DFT results

copper chromium oxide (CuCrO4) (space group No. 63) by DFT (r2SCAN) -> net magnetic moment 0.0 μB per atom
Ca3GeO (space group Pnma) by DFT (r2SCAN) -> volume 21 Å³ per atom [experimental value: volume 21.12 Å³/atom (diffraction)]
R-phase BiFeO3 by r2SCAN+U+rVV10 -> volume 12 Å³ per atom [experimental value: volume 12.47 Å³/atom (295 K, diffraction)]
Ag3CrClO4 (space group No. 129) by DFT (PBE) -> net magnetic moment 0.0 μB per atom
potassium zinc cobalt fluoride (K2ZnCoF6) (space group No. 123) by r2SCAN+U -> formation energy -2.8 eV per atom
RuPSe (space group No. 14) by hybrid DFT (HSE06) -> calculated least direct gap 1.49 eV
copper titanium fluoride (CuTiF6) (space group No. 2) by DFT (r2SCAN) -> net magnetic moment 0.0 μB per atom
technetium nitride (TcN) (space group No. 186), spin-unpolarized by DFT (r2SCAN) -> formation energy 0.0 eV per atom
ScPt4Si (space group P4/mmm) by DFT (PBEsol) -> density 13.76 g/cm³, states at Fermi level 0.28 per eV per atom
Si2O(SO4)3 (space group No. 206) by DFT (r2SCAN) -> volume 16 Å³ per atom
LaPdGa6 (space group P4/mmm) by DFT (r2SCAN) -> density 7.25 g/cm³, cohesive energy 3.71 eV/atom, states at Fermi level 0.30 per eV per atom
nickel thorium selenide (NiThSe) (space group No. 194) by DFT (r2SCAN) -> density 10.53 g/cm³, energy above competing phases 186 meV/atom, cohesive energy 5.45 eV/atom, states at Fermi level 0.17 per eV per atom